angelellite (Fe₄O₃(AsO₄)₂); r2SCAN+U; spontaneous magnetization: 0.00 T
BaIrO3 (Pnma); DFT (PBE); spontaneous magnetization: 0.00 T; absolute DOS spin polarization at EF: 0.0 %; ferromagnetic stabilization energy relative to the lowest competing magnetic order: -3 meV per magnetic atom; vs experimental value: BaIrO3 (C2/m): net moment = 0.006 μB/atom (a weak ferromagnet's, saturated only at 20 T, at 5 K)
Ba2CrTaO6 (Fm-3m); r2SCAN meta-GGA; spontaneous magnetization: 0.00 T
FeCr₂Se₄ (C2/m); r2SCAN meta-GGA (remark: the magnetic order is undecided); spontaneous magnetization: 0.00 T
Na₂FeO₃ (Cmc2₁); r2SCAN meta-GGA; spontaneous magnetization: 0.00 T; ferromagnetic stabilization energy relative to the lowest competing magnetic order: -82 meV per magnetic atom
CoMnS₂ (P6₃mc); r2SCAN meta-GGA; spontaneous magnetization: 0.00 T; ferromagnetic stabilization energy relative to the lowest competing magnetic order: -214 meV per magnetic atom
Cs₂AgFeBr₆ (Fm3̄m); r2SCAN+rVV10; spontaneous magnetization: 0.00 T
Sr₂NbMoO₆ (C2); r2SCAN meta-GGA; spontaneous magnetization: 0.00 T; ferromagnetic stabilization energy relative to the lowest competing magnetic order: -245 meV per magnetic atom
Heusler Rh2MnSn (Fm-3m); r2SCAN meta-GGA; spontaneous magnetization: 0.96 T; absolute DOS spin polarization at EF: 64 %; ferromagnetic stabilization energy relative to the lowest competing magnetic order: 20 meV per magnetic atom; vs experimental value: saturation moment per atom = 0.775 μB (L21, spontaneous magnetisation at 4.2 or 5 K)
Co2TeO6 (P2); r2SCAN+U; spontaneous magnetization: 0.00 T; ferromagnetic stabilization energy relative to the lowest competing magnetic order: -11 meV per magnetic atom
Rb₂NaCuCl₆ (Fm3̄m); r2SCAN+rVV10; spontaneous magnetization: 0.00 T
MnBeSi (P2₁/m); r2SCAN meta-GGA; spontaneous magnetization: 0.00 T; absolute DOS spin polarization at EF: 0.0 %
Mn₃Fe₂O₂F₈ (P4₂/mnm); r2SCAN+U; spontaneous magnetization: 0.32 T; ferromagnetic stabilization energy relative to the lowest competing magnetic order: -101 meV per magnetic atom